First-principles data

Q: What does rVV10 give for Pt4SSe4Te3 (space group P1, #1)?
A: The density of states within about 0.4 eV of the Fermi level is 0.345 states/eV per atom.

Task: estimate the DFT-PBEsol result for Ba3CaSr4Cd8 (space group R3m, #160).
Answer: computed band gap 0.00 eV

Task: estimate the DFT-PBEsol result for a (100)-oriented Mg2Zn3Te5 surface (space group I-4m2, #119) (6.6 Å thick layer).
Answer: electron affinity 3.77 eV

Q: What does DFT-HSE06 give for the (001) surface of MgZrRh (space group Pnma) (16.3 Å film)?
A: The density of states within about 0.2 eV of the Fermi level is 0.549 states/eV per atom.

Task: estimate the DFT-HSE06 result for Pb5S2Te3 (space group R-3m, #166).
Answer: computed widest gap near the Fermi level 1.011 eV and computed gap between filled and empty levels 1.011 eV

Task: estimate the vdW-DF2 result for MgPt4Ni2Pd2 (space group Imm2, #44).
Answer: density of states within about 0.4 eV of the Fermi level 1.288 states/eV per atom, spin polarisation near the Fermi level -25.55 % and largest spin moment on one atom 0.658 μB

Q: What does rev-vdW-DF2 give for a sheet of SnGeS3 (space group P21/c) (2 layers)?
A: The computed smallest direct gap is 1.502 eV.
In experiments on bulk SnGeS3 (P21/c), the band gap is 2.23 eV.

Task: estimate the DFT-PBEsol result for a substitutional tellurium impurity at the antimony site (site 1 of 2) in Ga4PAs2Sb (space group P3m1, #156) (1/6 substitution).
Answer: computed gap between filled and empty levels 0.000 eV

Task: estimate the DFT-r2SCAN result for a (10-10)-oriented Ca2Mg3Ag surface (space group P63/mmc, #194) (15.8 Å thick layer).
Answer: work function 3.15 eV

Q: What does DFT-HSE06 give for the (001) surface of Cs2ZrCl4Br2 (space group C2/m) (12.2 Å film)?
A: The mean distance to the nearest neighbour is 2.776 Å, the distance between the film's outermost nuclei is 9.541 Å and the shortest distance between two atoms is 2.456 Å.

Q: What does DFT-PBEsol give for Hf4VN4 (space group I4/m, #87)?
A: The density of states within about 0.2 eV of the Fermi level is 0.382 states/eV per atom, the shear modulus (Hill average) is 146.6 GPa, the Young's modulus (Hill average) is 365.8 GPa, the elastic constant C11 is 440.4 GPa, the elastic constant C12 is 187.6 GPa and the elastic constant C13 is 92.77 GPa.

Task: estimate the SevenNet-0 (machine-learned potential) result for AgHg2GaS2Se2 (space group Cm, #8).
Answer: volume 27.0 Å³/atom

Q: What does DFT (LDA) give for a (10-10)-oriented FeGa2Al6 surface (space group P-62m, #189) (6.1 Å thick layer)?
A: The net moment is 0.08 μB/atom.

Q: What does DFT-r2SCAN give for the (010) surface of NbRh (space group P21/m) (9.1 Å film)?
A: The density of states within about 0.2 eV of the Fermi level is 1.018 states/eV per atom.

Q: What does LDA (VWN) give for Hf7Ta (space group Im-3m)?
A: The density of states within about 0.4 eV of the Fermi level is 1.802 states/eV per atom.

Task: estimate the DFT-HSE06 result for CaNi4Sn2 (space group I4/mcm, #140).
Answer: density of states within about 0.4 eV of the Fermi level 0.379 states/eV per atom